Calculations on SrHfN2 (Pna21) with DD-RSH-CAM with spin-orbit coupling yield a calculated band gap of 3.60 eV.
With r²SCAN, we obtain for Ca6MgGa5 (Cmmm) a calculated band gap of 0.00 eV.
With DD-r2SCANH with spin-orbit coupling, we obtain for NbO(PO4) (P4/n) a calculated band gap of 6.18 eV.
With LDA, we obtain for La4Si4O13 (P-1) a calculated band gap of 4.04 eV.
Calculations on scheelite ThGeO4 with HSE06 yield a calculated band gap of 6.08 eV.
Calculations on K2AgNbS4 (Fddd) with HSE06 yield a calculated band gap of 2.51 eV.
Calculations on Al2GeO5 (C2/c) with HSE06 yield a calculated band gap of 6.14 eV.
Calculations on CuBS2 (Pca21) with HSE06 yield a calculated band gap of 3.10 eV. In experiments on CuBS2 (I-42d), the band gap is 3.61 eV (powder, UV-Vis diffuse reflectance).
Calculations on NiSeO3 (Pnma) with r2SCAN+U yield a calculated band gap of 3.38 eV.
Calculations on Nb2Mo3O14 (Cm) (no spin) with r2SCAN+rVV10 yield a calculated band gap of 2.10 eV.
Calculations on DyLuCu2O4 (P2/m) with optB86b-vdW (remark: 4f levels left out) yield a calculated band gap of 2.54 eV.
Calculations on CaPr2Y2Pt2Bi (I-42m) with r²SCAN (remark: 4f levels left out) yield a calculated band gap of 0.00 eV.
Calculations on PdGa2Ir3O12 (Cmmm) with r²SCAN yield a calculated band gap of 0.00 eV.
Calculations on MgSc2HfSe6 (R3) with HSE06 yield a calculated band gap of 1.98 eV.
With HSE06, we obtain for ordered Ga0.5Al0.5GeTe0.5Se0.5 (R3m) a calculated band gap of 1.29 eV.
Calculations on BiV3O9 (P21) with HSE06 yield a calculated band gap of 3.84 eV.
Calculations on Cu3Ge (P63/mmc) with r²SCAN yield a calculated band gap of 0.00 eV.
With r2SCANh, we obtain for Li18Hf8TiN18 (P-3m1) a calculated band gap of 2.61 eV.
With HSE06, we obtain for Cs5Na4Te4 (I4/mmm) a calculated band gap of 0.00 eV.
With DD-r2SCANH with spin-orbit coupling, we obtain for BiMg2VO6 (Cmcm) a calculated band gap of 5.48 eV.
Calculations on stannite-type Cu2CdSiTe4 with HSE06 yield a calculated band gap of 1.29 eV.
Calculations on Ca2IrGa3 (P63/mmc) with r²SCAN yield a calculated band gap of 0.00 eV.
With HSE06, we obtain for Ca7Cu8NiO16 (Pmm2) a calculated band gap of 2.56 eV.
Calculations on RbNaO (R-3m) with HSE06 yield a calculated band gap of 2.46 eV.